First-principles data

## ZnSnO3 [R32], +1.2% biaxial strain in the (0001) plane
HSE06@PBE results
calculated minimum direct energy gap: 2.742 eV
experimental value: unstrained ZnSnO3 (R-3): band gap 3.7 eV (powder, optical absorption)

## In2S4Zn [Fmm2]
r2SCAN meta-GGA results
atomic volume: 24.3 A^3/atom
experimental value: In2S4Zn (R3m): volume 22.90 Å³/atom (diffraction)

## Si9Sn5 [R3m], +2.4% uniaxial strain along [11-20], other dimensions held
PET-OMAD-S (machine-learned potential) results
elastic strain energy: 4.666 meV/atom
uniaxial stress (tension positive): 2.473 GPa

## Ag3NaO2 [R-3m], at 7.5 GPa
DFT (PBEsol) results
atomic volume: 16.1 A^3/atom
experimental value: Ag3NaO2 (Ibam) at ambient pressure: volume 16.00 Å³/atom (diffraction)

## rock-salt SnSe [Fm-3m], -0.8% biaxial strain in the (001) plane
r2SCAN meta-GGA results
calculated E_gap: 0.00 eV
experimental value: unstrained SnSe (Pnma): band gap 0.9 eV (approximate)

## VWN2 [Imm2], +2% biaxial strain in the (010) plane
rev-vdW-DF2 results
mean density of states in a window of roughly ±0.2 eV centred on E_F: 0.534 states/eV per atom
mean carrier speed at the Fermi energy: 3.642 10⁵ m/s

## CdZnO2 [R3m], +1% biaxial strain in the (11-20) plane, other dimensions held
DFT (PBE) results
calculated E_gap: 0.00 eV

## ordered ZrS0.5Se1.5 [P3m1]
GFN1-xTB (tight binding) results
remark: doubtful: it relaxed to a cell whose proportions differ from the given one's by over 8%
bulk modulus: 48 GPa

## ordered Mg0.5Hg0.5Te [P3m1]
DFT (PBE) results
lowest q = 0 optical phonon frequency ν_opt (minus sign if imaginary): 27.39 1/cm

## CdCu2O4Sn [P-3m1], -0.75% biaxial strain in the (0001) plane
DFT-LDA results
spin polarization near the Fermi level: -22.40 %
maximum spin magnetic moment on a single atom: 0.140 μ_B

## pyrochlore AgO3Ta [Fd-3m], -1.2% biaxial strain in the (110) plane
DFT (PBE) results
elastic strain energy: 3.064 meV/atom
average in-plane stress (tensile positive): -2.737 GPa

## ordered Si2.25Ge0.75N4 [P1], -1.5% biaxial strain in the (100) plane
DFT (PBE) results
lowest q = 0 optical phonon frequency ν_opt (minus sign if imaginary): 149.4 1/cm
orientationally averaged electronic relative permittivity ε_r,∞: 4.481
mean long-wavelength refractive index: 2.117